First-principles data

compound & space group & system & experiment & functional & bulk modulus K [GPa] \\
\hline
orthorhombic Hg3STe2 & Imm2 & - & - & DFT-PBEsol & 46 \\
hexagonal NbAlCo & P63/mmc & on the lattice of NbRuCo & - & DFT-PBEsol & 223 \\
tetragonal CaH2 & P4/nmm & - & - & DFT (r2SCAN) & 45 \\
tetragonal PbWO4 & I41/amd & - & PbWO4 (I41/a): bulk modulus = 66 GPa (powder, equation of state fitted to measured pressure-volume data) & SevenNet-0 (machine-learned potential) & 66 \\
tetragonal Ce2SnO & P4/nmm & - & - & SevenNet-0 (machine-learned potential) & 67 \\
tetragonal AuPd4 & I4/mmm & - & - & EAM (force field) & 186 \\
orthorhombic Fe2PtAu3Ir2 & Pmmm & - & - & MACE-MPA-0 (machine-learned potential) & 196 \\
ZnAs2Te & R3m & - & - & PBEsol+D3 & 58 \\
Mg3LaHf2 & P4/mmm & - & - & DFT-PBEsol & 58 \\
hexagonal MgSnSe2 & P-6m2 & - & - & DFT-PBEsol & 45 \\
trigonal PtSn4 & P3121 & - & - & DFT (r2SCAN) & 72 \\
SrCu2GeSb2 & P-3m1 & - & - & DFT-PBEsol & 59 \\
B3AlN3Sb & Pm & - & - & PET-MAD-S 1.6 (machine-learned potential) & 62 \\
orthorhombic TaW3Ir2 & Cmmm & - & - & MACE-MPA-0 (machine-learned potential) & 301 \\
hexagonal V4C2InSn & P-6m2 & on the lattice of V4C2SnGe & - & DFT-PBEsol & 204 \\
orthorhombic HfTi2Ga4 & Immm & - & - & DFT-PBEsol & 126 \\
KHF2 & R-3m & - & KHF2 (I4/mcm): bulk modulus = 25.1 GPa (powder) & SevenNet-0 (machine-learned potential) & 18 \\
NiFeSb2O8 & Cmmm & - & - & SevenNet-0 (machine-learned potential) & 131 \\
cubic LiNbPtZn & F-43m & - & - & N12 & 157 \\
CsAcTe2 & P63/mmc & - & - & SevenNet-l3i5 (machine-learned potential) & 20 \\
monoclinic ordered Hf0.5Zr0.5O2 & Pm & - & - & WC & 241 \\
monoclinic LuC2 & C2/m & - & - & PET-OMat-S (machine-learned potential) & 112 \\
hexagonal RbTlSc2S4 & P-6m2 & - & - & SevenNet-0 (machine-learned potential) & 46 \\
tetragonal Fe5WSi4 & P4/mmm & - & - & hybrid DFT (HSE06) & 303 \\